Simulation summary

r²SCAN+D3(BJ) predicts that RuO₄ (C2/c, monoclinic) ((001) in-plane biaxial strain of -1%) (remark: doubtful) has a harmonic average of the effective mass of holes over crystal directions of 4.417 m_e. PBEsol predicts that TiTaRh₅Pt (Pmm2, orthorhombic) has a volume of 14.1 A^3/atom. r²SCAN+rVV10 predicts that MnGa₂Al₆ (P6̄2m, hexagonal) has a formation energy per atom of -0.03 eV/atom. PBEsol gives Ga₆Al₂P₅Sb₃ (R3m, rhombohedral) a formation energy per atom of -0.22 eV/atom. PBEsol predicts that Ga₂Al₅P₄As₃ (R3m, rhombohedral) ((101̄0) biaxial strain, ε_∥ = +1.5%, ε_⊥ = 0) has a theoretical electronic band gap of 1.05 eV. r²SCAN+rVV10 predicts that C4H5N3O2 (P1) (+3% uniaxial strain along [100]) has a volume of 9.1 A^3/atom. As measured, unstrained C4H5N3O2 (P1) has a volume of 9.69 Å³/atom (105 K, diffraction). PBEsol+DMFT gives Hf₄NbS₈Te₂ (P3m1, trigonal) (+1% strain applied along the [112̄0] axis) a maximum PM-phase persistent d-shell moment of 0.305 μB, a maximum equal-time d-shell moment of 1.754 μB and a mass enhancement m*/m of 1.168. WC predicts that Lu₃CuO₆ (P1̄, triclinic) (-1.5% strain applied along the [010] axis) has a theoretical direct band gap of 0.780 eV. LDA predicts that C₁₆H₄Cl₄N₄ (P1̄, triclinic) (pressurized to 1 GPa) has a theoretical direct band gap of 1.573 eV. PBEsol predicts that cubic Mn₃Ga (Fm3̄m, cubic) has a DOS within ~0.2 eV of E_F of 1.111 states/eV per atom, an average v_F of 1.515 10⁵ m/s, a maximum local spin moment of 2.593 μB, a magnetocrystalline anisotropy K per atom (K > 0 for an easy axis) of 0.000 meV atom⁻¹, a MAE per unit volume (positive for easy-axis anisotropy) of 0.000 MJ/m³ and a m_L (most magnetic element) of 0.024 μB. Experimentally, Mn3Ga (D0_22, I4/mmm) has a magnetic anisotropy constant of 1 MJ/m³ (298 K). Experimentally, Mn3Ga (I4/mmm) has an ordered moment of 3 μB (powder, for Mn, neutron diffraction). PBEsol gives LaAu2PdGa2 (P-3m1) a DOS within ~0.2 eV of E_F of 0.406 states/eV per atom. revM06 predicts that Cu2ZnSiS2Se2 (Fmm2) has a theoretical direct band gap of 3.644 eV.